Computed values

1. GeHf₄O₁₆SiZr₂ in P4̄m2, No. 115: PET-OMat-S (machine-learned potential) (remark: without LO-TO splitting) top zone-centre optical mode 941 cm-1
2. wurtzite AlSb, +2% (101̄0) biaxial strain, out-of-plane dimension fixed: PBE (remark: without LO-TO splitting) top zone-centre optical mode 296 cm-1 [experimental value: unstrained AlSb (F-43m): highest zone-centre phonon 319 cm⁻¹ (infrared reststrahlen reflectivity)]
3. BIn₃P₄ in P4̄3m, No. 215: PBE+D3 (remark: without LO-TO splitting) top zone-centre optical mode 539 cm-1
4. grattarolaite (Fe₃O₇P) in R3m, No. 160: MACE-MPA-0 (machine-learned potential) (remark: not the ground state; without LO-TO splitting) top zone-centre optical mode 928 cm-1
5. Ca₃In₂Sb₄ in Pnnm, No. 58: SevenNet-0 (machine-learned potential) (remark: without LO-TO splitting) top zone-centre optical mode 146 cm-1
6. GaInLu₂O₆ in P6̄m2, No. 187: MACE-MPA-0+D3(BJ) (machine-learned potential) (remark: without LO-TO splitting) top zone-centre optical mode 678 cm-1
7. ordered Ge₀.₂₅Si₀.₇₅ in R3m, No. 160, biaxial ε_∥ = -3%, (0001) plane: Tersoff (force field) (remark: without LO-TO splitting) top zone-centre optical mode 553 cm-1 [experimental value: Ge0.25Si0.75 (diamond-type random alloy, Fd-3m): highest zone-centre phonon 502 cm⁻¹ (film, 300 K, Raman scattering)]
8. AlB2-type B₂V in P6/mmm, No. 191, biaxial ε_∥ = -2%, (0001) plane: r2SCAN (remark: without LO-TO splitting) top zone-centre optical mode 1012 cm-1
9. GaLi₂PTe in P4/mmm, No. 123: PET-OMat-S (machine-learned potential) (remark: without LO-TO splitting) top zone-centre optical mode 404 cm-1
10. ordered Cd₀.₅Hg₀.₅Se in P3m1, No. 156, -2.4% [11̄00] uniaxial strain: PBE (remark: without LO-TO splitting) top zone-centre optical mode 170 cm-1
11. cubic perovskite AlBiO₃ in Pm3̄m, No. 221: PBEsol (remark: without LO-TO splitting) top zone-centre optical mode 705 cm-1
12. GaN₆Sc₅ in C2/m, No. 12: PET-MAD-S 1.6 (machine-learned potential) (remark: without LO-TO splitting) top zone-centre optical mode 663 cm-1
13. Mg4Se3S in Pm-3m, +3.6% shear strain between [001] and [110]: PBE (remark: without LO-TO splitting) top zone-centre optical mode 229 cm-1
14. BN in P6̄m2, No. 187: r²SCAN+rVV10 (remark: without LO-TO splitting) top zone-centre optical mode 1375 cm-1 [experimental value: BN (hexagonal layered (h-BN), P63/mmc): highest zone-centre phonon 1365 cm⁻¹ (powder, Raman spectroscopy)]
15. Pb2ZrTiO6 in I4mm: LDA (remark: without LO-TO splitting) top zone-centre optical mode 822 cm-1
16. TaNbO5 in Pm, -1.2% biaxial strain in the (001) plane: PBEsol (remark: without LO-TO splitting) top zone-centre optical mode 835 cm-1